{"formula": "RuIr4", "sg": "I4/m", "xc": "LDA", "near-Fermi-level density of states (DOS, window half-width ≈ 0.2 eV) [states/eV per atom]": 0.899}
{"formula": "Ru5PdGa6(001) slab", "sg": "Immm", "case": "film 19.1 angstroms in thickness", "xc": "r2SCAN", "near-Fermi-level density of states (DOS, window half-width ≈ 0.2 eV) [states/eV per atom]": 0.672}
{"formula": "β-mercuric sulfide", "sg": "F-43m", "case": "chlorine-on-sulfur substitution, 12.5% Cl-doped", "xc": "HSE06", "calculated widest band gap in the vicinity of the Fermi level [eV]": 0.276, "calculated gap between the highest occupied and lowest unoccupied levels [eV]": 0.000, "measured": "HgS (F-43m): optical gap 0.54 eV (film, absorption edge from transmission and reflection)"}
{"formula": "magnesium boronitride(0001) slab", "sg": "P63/m", "case": "film 6.7 angstroms in thickness", "xc": "r2SCAN", "calculated bandgap energy [eV]": 2.45}
{"formula": "Ba2Sr3SnS6", "sg": "C2", "xc": "PBEsol", "remark": "doubtful", "harmonic mean of the directional hole effective masses [m₀]": 2.105}
{"formula": "Cu2MnGeS4", "sg": "I-42m", "xc": "AM05", "maximum spin magnetic moment on a single atom [μB]": 4.280, "measured": "Cu2MnGeS4 (Pmn21): ordered moment 4.3 μB (for Mn, neutron diffraction)"}
{"formula": "LaZnAl", "sg": "Imm2", "case": "neutral lanthanum vacancy defect (site 2 of 2), 24-atom supercell, elemental reference states", "xc": "r2SCAN+D3(BJ)-ATM", "E_f [eV]": 3.09}
{"formula": "Pt3Pd4Au", "sg": "C2/m", "case": "neutral gold-on-platinum antisite defect (next to 8 Pd and 4 Pt), 32-atom supercell, elemental reference states", "xc": "OFR2", "remark": "doubtful: it includes the strain energy of another functional's geometry", "E_f [eV]": 0.04}
{"formula": "In2Al5P3As4", "sg": "R3m", "case": "Sn substituting for P (next to 4 Al), 1 in 9", "xc": "r2SCAN+D3(BJ)-ATM", "substitution energy [eV]": 2.78}
{"formula": "CaP4", "sg": "P21/c", "xc": "LAK", "calculated widest band gap in the vicinity of the Fermi level [eV]": 0.830, "calculated gap between the highest occupied and lowest unoccupied levels [eV]": 0.830}
{"formula": "La2ZnIn(110) slab", "sg": "P4/mmm", "case": "film 13.3 angstroms in thickness", "xc": "vdW-DF2", "near-Fermi-level density of states (DOS, window half-width ≈ 0.2 eV) [states/eV per atom]": 1.137}
{"formula": "Zr6IrBiSb", "sg": "P-6", "xc": "PBEsol", "average volume per atom [Å3/atom]": 21.6}
{"formula": "Ta2GaC MAX phase", "case": "sulfur-on-carbon substitution, 1 out of 8", "xc": "r2SCAN", "unit-cell edge length a [angstrom]": 3.144, "c [angstrom]": 13.55, "mean dopant–neighbour distance over the 6 closest atoms [angstrom]": 2.333, "volume change per atom [%]": 2.329}
{"formula": "NbTi3O8", "sg": "Pmm2", "case": "chlorine-on-oxygen substitution (site 2 of 6), 1 out of 16", "xc": "HSE12s", "near-Fermi-level density of states (DOS, window half-width ≈ 0.4 eV) [states/eV per atom]": 0.190}
{"formula": "Ti8C3P2N3", "sg": "P-3m1", "case": "S substituting for P, 16.7% S", "xc": "r2SCAN", "near-Fermi-level density of states (DOS, window half-width ≈ 0.4 eV) [states/eV per atom]": 0.301}
{"formula": "Ca2Pb4Se3S3", "sg": "Pmmm", "xc": "HSE06", "formation enthalpy [eV atom⁻¹]": -1.11}